Computed values

We ran PBEsol on Hf<sub>2</sub>Zr<sub>2</sub>C<sub>3</sub>N (R-3m, no. 166) ((0001) biaxial strain, ε = -1.2%) and found that its average DOS within approximately ±0.2 eV of the Fermi level is 0.157 states/eV per atom, its strain-induced change in total energy is 6.313 meV atom⁻¹ and its average in-plane stress (tensile positive) is -6.842 GPa.

As measured, NiAl (Pm-3m) has a volume of 11.96 Å³/atom (diffraction). We ran revPBE on NiAl (Amm2) (started as Pm) and found that its cell volume per atom is 13 A^3/atom.

When Zr<sub>3</sub>C (R-3c, no. 167) is calculated with MACE-MPA-0 (machine-learned potential), the E<sub>form</sub> is -0.4 eV/atom.

We ran HSE06 on a nanosheet of GeS (fixed GeSe cell) and found that its theoretical direct band gap is 2.129 eV.